DFT results

Calculations on triclinic O9 Sc2 Si3 (space group P1̄) with DFT-r2SCAN yield a magnetic moment of 0.00 μ_B/atom. With DFT-r2SCAN, we obtain for BaNbO3 (space group P23) a mean interband contribution to Im ε between 800 and 2500 nm of 3.4, a volume-normalized absorption cross-section of a small spherical particle in water, averaged over λ = 700–1350 nm of 6.3 μm² per μm³ and a volume-normalized absorption cross-section of a small spherical particle in water, averaged over λ = 400–700 nm of 6.4 μm² per μm³. With r2SCAN+rVV10, we obtain for rhombohedral Ge7 S3 Sn6 Te10 (space group R3) a mean atomic volume of 28.0 Å^3/atom. Calculations on the (110) surface plane of cubic lead magnesium tungstate (space group Pa3̄) with DFT-r2SCAN yield a specific surface energy of 0.75 J m⁻². Calculations on trigonal N8 Ti1 Zn4 Zr3 (space group P3m1) with DFT-r2SCAN yield a decomposition energy (negative if stable) of 22 meV atom⁻¹. Calculations on Zn2InSbO6 (space group R3) (temperature: 300, bands: hse06, carriers: electrons, doping: 19) with strained cells' levels (r2SCAN, without spin-orbit coupling) yield a deformation potential Ξ of the conduction band of 6.5 eV. With DFT-r2SCAN, we obtain for hexagonal Ir1 Ru3 (space group P6₃/mmc) a formation energy of -0.06 eV/atom. With DD-RSH-CAM with spin-orbit coupling, we obtain for NaSbTe2 (space group Fd-3m) a calculated VBM–CBM gap of 1.23 eV. Experiment gives NaSbTe2 (alloy, Fm-3m) a band gap of 0.47 eV. Calculations on pyrite iron disulfide with TASK yield a calculated VBM–CBM gap of 0.93 eV. Calculations on monoclinic silica (space group C2/c) (temperature: 300) with Boltzmann equation in PET-MAD, on a structure that the potential relaxed and DFT didn't yield a relative coherence contribution to the lattice thermal conductivity at 300 K (BTE, machine-learned potential) of 15.00 %, a four-phonon scattering fraction for heat-carrying phonons at 300 K (BTE, MLIP) of 10.0 %, a thermal-conductivity-weighted median phonon mean free path at 300 K from the BTE with a machine-learning interatomic potential of 36.7 nm, a lattice thermal conductivity along the a axis at 300 K from the Boltzmann transport equation with a machine learning interatomic potential of 5.18 W/mK, a b-axis lattice thermal conductivity at 300 K (machine-learned interatomic potential, phonon BTE) of 4.67 W/mK and a κ_ph ∥ c (300 K, BTE, ML potential) of 7.34 W/mK. In the lab, SiO2 (phase not stated) shows a thermal conductivity of 6.19 W/(m K) (single crystal, in the basal plane, 298 K, crystalline silica, polymorph not named). In the lab, SiO2 (quartz, P3121) shows a thermal conductivity of 12.6 W/(m K) (single crystal, along c, 298 K). Calculations on orthorhombic Mg1 O2 Zn1 (space group Pmc2₁) with DFT-r2SCAN yield a ρ of 4.28 g/cm3, a decomposition energy (negative if stable) of 51 meV atom⁻¹ and a cohesion energy of 4.47 eV/atom. Calculations on the (21-1) surface of BaTi6O13 (space group P-1) with DFT-r2SCAN yield a specific surface energy of 0.87 J m⁻². With r2SCAN+U, we obtain for tetragonal Cs1 Cu1 O1 (space group I4₁/acd) (temperature: 300) a κ_L along c at 300 K (r2SCAN+U, phonon BTE) of 0.61 W/mK. Calculations on tetragonal Ca1 Mg1 S8 Tm5 (space group P4₂/mmc) with DFT-r2SCAN yield a ρ of 6.07 g/cm3, a decomposition energy (negative if stable) of 18 meV atom⁻¹ and a total DOS at the Fermi energy of 0.17 per eV per atom. With the Boltzmann equation for a metal (r2SCAN, scaled by Ziman's formula, with PBEsol's spin-orbit correction), we obtain for tetragonal H6 La1 Th2 (space group I4/mmm) (spin-orbit: if heavy) a phonon contribution to the resistivity at 77 K from Ziman's formula with the r2SCAN functional and any spin-orbit coupling (SOC) correction of 2.11 μΩ cm. Calculations on RbKZrTe3 (space group C2/m) with r2SCAN+rVV10 yield a bulk modulus B_0 of 27 GPa. Calculations on KHo2CuO4 (space group P-3m1) with DFT-r2SCAN yield a shear modulus μ of 43 GPa and a Young's modulus E of 114 GPa. With r2SCAN+U, we obtain for orthorhombic La1 Mo1 O3 (space group Cmcm) a maximum magnetic moment on an individual atom of 1.67 μ_B, a saturation magnetisation μ_0M_s of 0.00 T and a lowest energy among non-FM spin configurations, referenced to FM of -58 meV per magnetic atom. Calculations on triclinic C5 Ga2 Mg2 N10 (space group P1̄) with r2SCANh yield a formation energy of -0.34 eV/atom. With r2SCAN+U, we obtain for orthorhombic Cd1 Ni2 O8 Pt2 Zn1 (space group C222₁) a mean atomic volume of 11.6 Å^3/atom. With DFT-HSE06, we obtain for Cs2NiTe2 (space group Pbam) a calculated lowest direct bandgap of 2.32 eV. With DFT-r2SCAN, we obtain for NaWO3 (space group Pm-3m) a minimum plasma energy over polarizations of 5.40 eV, an E_p,mid/E_p,max of the three principal plasma energies of 1, a solar absorptance of a flat surface of 23 %, a light transmittance τ_v of a layer of thickness 200 nm under daylight illumination of 3 %, a localized surface plasmon resonance quality factor −ε_1/ε_2 at 555 nm of 6.29 and a reflectance at 555 nm of 86 %. With DFT-PBEsol, we obtain for Bi2O3 (space group P-421c) a ρ of 9.18 g/cm3 and a decomposition energy (negative if stable) of 25 meV atom⁻¹. When it is measured, the density is 9.14 g/cm³ (β, tetragonal). With DFT-r2SCAN, we obtain for rhombohedral Ba1 Ge2 P2 (space group R3̄m) a formation energy of -0.42 eV/atom.